When Nb4SO7 (space group R3) is calculated with HSE06 hybrid DFT, the calculated band gap is 0.0 eV. When the U-Pt-Sn compound UPt2Sn (space group P63/mmc) (+0.8% (0001) biaxial strain) is calculated with WC, the net moment is 0.3 μB per atom. We ran r2SCAN meta-GGA on Ti3Co2RuSi3 (space group Cm) and found that its density of states within about 0.2 eV of the Fermi level is 0.677 states/eV per atom. When CoPtCu5 (space group R3m) (+2.4% biaxial strain in the (0001) plane) is calculated with EAM (force field), the volume is 12 Å³ per atom. When the Co-Ni-Cu-Al compound CoNiCu4Al4 (space group Cm) (+1% [001] uniaxial strain, lateral dimensions fixed) is calculated with DFT (PBEsol), the density of states within about 0.2 eV of the Fermi level is 0.538 states/eV per atom, the energy relative to the unstrained cell is 0.709 meV/atom and the uniaxial stress, positive in tension is 1.930 GPa. We ran rVV10 on C6H3Cl2NO2 (space group P21/m) and found that its mean electron mass is 2.47 electron masses. When the hafnium titanium silver antimonide Hf2Ti4AgSb (space group Pm) is calculated with HSE06 hybrid DFT, the volume is 19 Å³ per atom. When the U-Au compound UAu2 (space group Cmmm) (+3% (001) biaxial strain) is calculated with DFT (PBEsol), the density of states within about 0.4 eV of the Fermi level is 1.555 states/eV per atom and the mean in-plane stress, positive in tension is 7.984 GPa. When the Fe-Ni compound Fe13Ni (space group Amm2) (+0.75% (100) biaxial strain) is calculated with r2SCAN meta-GGA (remark: doubtful: it relaxed to a cell whose proportions differ from the given one's by over 8%), the net moment is 2.7 μB per atom. When NbCu2Al (space group P4/mmm) is calculated with AM05, the density of states within about 0.2 eV of the Fermi level is 0.630 states/eV per atom and the mean Fermi velocity is 4.876 10⁵ m/s. We ran DFT (PBEsol) on URbO3Cl (space group P21/m) (+3% [100] uniaxial strain, lateral dimensions fixed) and found that its lowest optical phonon at the zone centre (negative if imaginary) is 34.93 cm⁻¹, its mean electronic relative permittivity is 3.553 and its long-wavelength refractive index (mean over directions) is 1.885. We ran r2SCAN meta-GGA on the silver hafnium bromide Ag3HfBr7 (space group Cm) and found that its hole mass (harmonic mean over directions) is 1.611 m_e. We ran r2SCAN meta-GGA on the niobium tantalum carbide Nb4TaC5 (space group I4/m) and found that its elastic constant C33 is 659.9 GPa, its elastic constant C44 is 179.7 GPa, its Poisson's ratio (Hill average) is 0.228, its longitudinal speed of sound in a polycrystal is 8.124 km/s, its transverse speed of sound in a polycrystal is 4.821 km/s and its elastic Debye temperature is 709.9 K. We ran r2SCAN meta-GGA on Sr2Zn3Ga4Pb (space group P-4m2) (-0.8% uniaxial strain along [110]) and found that its mean transverse strain is 0.176 %. When the barium tin oxide Ba6SnO8 (space group Fm-3m) is calculated with DFT (PBEsol), the lowest optical phonon at the zone centre (negative if imaginary) is 25.83 cm⁻¹. When Zr2FeAl3 (space group P63/mmc) is calculated with DFT (PBEsol) (remark: not the ground state), the volume is 16 Å³ per atom. We ran HSE06 hybrid DFT on copper germanium telluride (space group Cm) and found that its volume is 27 Å³ per atom. When the Co-Fe compound CoFe (space group C2/m) (-1.5% (001) biaxial strain) is calculated with EAM (force field), the energy relative to the unstrained cell is 3.074 meV/atom and the mean in-plane stress, positive in tension is -3.234 GPa. When PbCu2S2Te (space group Imm2) is calculated with WC, the volume is 23 Å³ per atom. We ran r²SCAN+rVV10 on Zr2SnS2Se4 (space group P3m1) and found that its volume is 25 Å³ per atom. We ran HSE06 hybrid DFT on the Ti-Ru-Ni-Bi compound Ti2RuNiBi2 (space group I-42d) (+1.6% biaxial strain parallel to (001), zero out-of-plane strain) and found that its mean electron mass is 0.76 electron masses. We ran HSE06 hybrid DFT on the molybdenum indium oxide MoInO4 (space group Cmmm) (remark: doubtful: it includes the strain energy of another functional's geometry) and found that its energy of formation is -1.8 eV per atom. Experimentally, C10H12N2 (P21/c) at ambient pressure has a volume of 9.28 Å³/atom (298 K, diffraction). When C10H12N2 (space group P21/c) (P = 0.5 GPa) is calculated with r²SCAN+D3(BJ), the volume is 8 Å³ per atom. We ran SevenNet-0 (machine-learned potential) on Ca3SeTe2 (space group P-3m1) (lattice parameters set to Ca3STe2 values) and found that its elastic constant C44 is 26.77 GPa, its Poisson's ratio (Hill average) is 0.303, its longitudinal speed of sound in a polycrystal is 4.227 km/s, its transverse speed of sound in a polycrystal is 2.245 km/s and its elastic Debye temperature is 241.3 K. When C4H12CuN2O4 (space group P21/c) (P = 0.5 GPa) is calculated with mTASK (remark: doubtful: the run may have ended in a false, metastable or unconverged electronic or spin state), the mean electron mass is 6.38 electron masses. We ran r²SCAN+rVV10 on the nickel platinum oxide NiPtO4 (space group P-3m1) (-1% uniaxial deformation along [0001]) and found that its mean transverse strain is 0.084 %. In the lab, ZrPdSb (Pnma) shows a volume of 19.17 Å³/atom (diffraction). When the zirconium palladium antimonide ZrPdSb (space group Pnma) is calculated with HSE06 hybrid DFT, the volume is 19 Å³ per atom. In experiments on U3Si (I4/mcm), the formation enthalpy is -22 kcal/mol (298 K). When triuranium silicide (space group I4/mmm) (relaxed from C2/m) is calculated with PET-OMat-S (machine-learned potential), the energy of formation is -0.3 eV per atom. When the nickel lead chloride NiPbCl6 (space group R-3) is calculated with EV93, the mean electron mass is 0.85 electron masses. We ran DFT (PBEsol) on Na2ZnSnSSe3 (space group Cm) and found that its elastic Debye temperature is 186.0 K. When the Ti-Ag-Al compound TiAg2Al (space group Fm-3m) is calculated with r2SCAN meta-GGA, the elastic constant C44 is 80.28 GPa and the Poisson's ratio (Hill average) is 0.387. When the strontium lead telluride SrPb2Te3 (space group P-3m1) is calculated with rVV10+SOC, the volume is 37 Å³ per atom.